Simulation summary

formula & symmetry & theory & result & measured \\
\hline
Y12Ni6Sn & Im-3 & DFT-r2SCAN & Fermi-level DOS including spin-orbit effects 0.85 per eV per atom & - \\
monoclinic TiSn(PO$_4$)$_2$ & P2$_1$/m & r2SCAN+rVV10 shifted to the HSE06 gap & zero-frequency electronic refractive index 1.99; electronic dielectric constant 3.94; n at 589 nm 2.09; long-wavelength refractive-index anisotropy 0.130; birefringence Δn at 589 nm 0.179; Abbe coefficient 10 & - \\
U3F12·H2O & Cm & r2SCAN+U & atomic volume 13.4 Å³ per atom & volume 13.32 Å³/atom (100 K, diffraction) \\
trigonal plutonium(III) oxysulfide (Pu$_2$O$_2$S) & P$\bar{3}$m1 & DFT-r2SCAN & Bader volume averaged over Pu sites 18.9 Å^3; Bader volume averaged over O sites 13.3 Å^3; Bader volume averaged over S sites 25.9 Å^3 & - \\
orthorhombic Ca$_2$AgGe$_2$Si & Fmmm & DFT-r2SCAN & closest Ge–Si contact distance 2.38 Å; closest Ag–Si contact distance 2.43 Å; closest Ca–Si contact distance 3.21 Å; closest Ca–Ag contact distance 3.24 Å & - \\
tetragonal Co$_4$Al$_3$Si & P4/mmm & DFT-r2SCAN & bulk modulus B$_0$ 202 GPa & - \\
FeVO4 & Cmcm & r2SCAN+U & VB1–VB2 splitting in the spin channel of the VBM 0.10 eV & - \\
tetragonal La$_2$H$_5$ & I4$_1$/amd & DFT-r2SCAN & density of electronic states at ε$_F$ 0.17 per eV per atom & - \\